DFT results

With r2SCAN+D3(BJ), we obtain for the Au<sub>Ag</sub> defect in InAgP<sub>2</sub>Se<sub>6</sub> [P-31c] (1 of 4 replaced) (remark: doubtful: the result may have an error that comes from the set-up or the analysis) an average bond length at the dopant site (6 nearest neighbors) of 2.876 Å.
Calculations on HgPbSe<sub>2</sub> [P3m1] with r2SCAN yield a computed bandgap energy of 0.7 eV.
Calculations on antiperovskite Sr<sub>3</sub>GeO [Pnma] with r2SCAN yield a volumetric mass density of 4.507 g cm⁻³, an average nearest-neighbour interatomic distance of 2.691 Å, an a-axis length of 7.166 Å, a b-axis lattice constant of 10.12 Å, a unit-cell parameter c of 7.141 Å and a mean nearest-neighbour (NN) distance of germanium for a coordination number of 8 of 3.381 Å. In experiments on it, a = 7.133, b = 10.097, c = 7.145 Å (diffraction, on the paper's own axes).
With PBEsol, we obtain for Ba<sub>3</sub>Si<sub>2</sub>GeO<sub>9</sub> [R-3m] an electron effective mass m* of 0.39 mₑ.
With r2SCAN, we obtain for Al substituting for Ga in In3GaBi4 [P-43m] (1 in 4) an energy of substitution of 0.0 eV.
Calculations on Ni<sub>2</sub>Fe<sub>2</sub>ZrHf<sub>11</sub> [Amm2] with PBEsol yield a DOS near E<sub>F</sub> (about ±0.4 eV) of 1.024 states/eV per atom and a ΔE<sub>mix</sub> vs. I4/mmm Hf<sub>6</sub>FeNi and I4/mmm Zr<sub>6</sub>FeNi of -3.82 meV per atom.
With LDA, we obtain for a (001) slab of CsTeSe<sub>3</sub> [P2<sub>1</sub>/c] (19.6 Å thin film) an electron affinity χ of 3.4 eV.
Calculations on PbMo<sub>3</sub>O<sub>8</sub> [Immm] with HSE06 yield a DOS near E<sub>F</sub> (about ±0.4 eV) of 0.118 states/eV per atom, a spin polarization P close to the Fermi level of 97.37 % and a maximum site-projected spin moment of 1.645 Bohr magnetons.
With PET-OMAD-S (machine-learned potential), we obtain for Al<sub>2</sub>In<sub>3</sub>N<sub>2</sub>P<sub>3</sub> [Imm2] an enthalpy of formation of -0.3 eV/atom.
Calculations on a (001) slab of Zr<sub>6</sub>N<sub>2</sub>O [Pnnm] (14.6 Å thin film) with LDA (remark: doubtful: it includes the strain energy of another functional's geometry) yield a surface energy σ of 2.4 J/m2.
With r2SCAN, we obtain for a (010) slab of Al<sub>2</sub>GaSb<sub>3</sub> [Cc] (19.5 Å thin film) an ionisation energy of 4.9 eV.
With PET-OMAD-S (machine-learned potential), we obtain for Al<sub>3</sub>Ga<sub>4</sub>Ba [P4/mmm] an elastic constant C<sub>44</sub> of 34.33 GPa and a Poisson's ratio (Voigt–Reuss–Hill average) of 0.288.